First-principles data

* X2-Y₂SiO₅ in C2/c, ε_biax = +2% in the (001) plane: PBEsol volume 13.6 Å³ per atom [lab value: unstrained Y2SiO5 (C2/c): volume = 13.32 Å³/atom (diffraction)]
* SrMgSSe in R3m: HSE06 volume 23.7 Å³ per atom
* Y₃Pd₃Al₂Cd in Amm2: PET-OMat-S (machine-learned potential) volume 20.7 Å³ per atom
* BeZrIrAl in F4̄3m: r²SCAN volume 14.9 Å³ per atom
* GaNbO₄ in P1̄: r²SCAN volume 12.5 Å³ per atom [lab value: GaNbO4 (C2): volume = 12.59 Å³/atom (diffraction)]
* In₂B₂PAs₃ in Cm, ε_biax = -0.75% in the (010) plane: GAM volume 20.1 Å³ per atom
* InNbP₂O₈ in C2/m: HSE06 volume 16.4 Å³ per atom
* PtZn₈ in I4/mmm: r²SCAN volume 14.0 Å³ per atom
* β′-TiNi₂Al: PBEsol volume 12.4 Å³ per atom
* Ti8AgPdZn2 in I4/mmm, +0.5% uniaxial strain along [001]: PET-MAD-S 1.6 (machine-learned potential) (remark: doubtful: it relaxed to a cell whose proportions differ from the given one's by over 8%) volume 16.4 Å³ per atom
* Cd₄Mg₂SeTe₅ in Cm: PBEsol volume 32.8 Å³ per atom
* CuZnO2 in P3m1: r²SCAN volume 11.6 Å³ per atom
* MnCo₃Pd in Imm2: PBEsol (remark: doubtful) volume 11.2 Å³ per atom
* RbYO2 in R-3m: PBEsol volume 16.7 Å³ per atom
* MnPt₂Al in Cmmm, ε_biax = +1% in the (010) plane: r²SCAN (remark: not the ground state) volume 14.7 Å³ per atom
* Sn₅STe₄ in R3̄m: PBEsol volume 29.4 Å³ per atom
* In₂AlSe₄ in I4̄: MS-B86bl volume 30.7 Å³ per atom
* WAl₃ in I4/mmm: LAK volume 15.1 Å³ per atom
* MoTlOF₂ in Imma, ordered C2/m structure: PET-OMat-S (machine-learned potential) (remark: doubtful: it relaxed to a cell whose proportions differ from the given one's by over 8%) volume 16.0 Å³ per atom
* YGe₃ in Cmcm: SevenNet-l3i5 (machine-learned potential) volume 21.0 Å³ per atom
* C₆H₅FN₂ in P1̄: rVV10 volume 10.0 Å³ per atom
* Pb₃MoO₆ in C2/m: HSE06 volume 15.5 Å³ per atom
* Ti₂InN in R3̄m: N12 volume 14.2 Å³ per atom
* SrNiSO₆ in P312: MACE-MPA-0+D3(BJ) (machine-learned potential) volume 11.8 Å³ per atom
* Mn₇Cr in I4/mmm: PBEsol volume 10.6 Å³ per atom
* Cs2AuRhF6 in Fm-3m: PBEsol volume 17.3 Å³ per atom
* ScAgV₂O₇ in C2, ε_[100] = -2.4%, uniaxial: HSE06 volume 13.8 Å³ per atom
* InAl₃N₂As₂ in Cmm2: r²SCAN (remark: doubtful: it relaxed to a cell whose proportions differ from the given one's by over 8%) volume 16.9 Å³ per atom
* Pb4CdS2Te3 in Cm, at 4 GPa: r²SCAN volume 28.0 Å³ per atom
* Cd3Ag2Zn in Cmmm: PBEsol volume 17.9 Å³ per atom
* YCuO₃ in R3̄c, ε_biax = +1.6% in the (0001) plane: WC volume 10.7 Å³ per atom
* Ti2CoPt2CuAl2 in P-4m2: MACE-MPA-0 (machine-learned potential) (remark: not the ground state) volume 14.2 Å³ per atom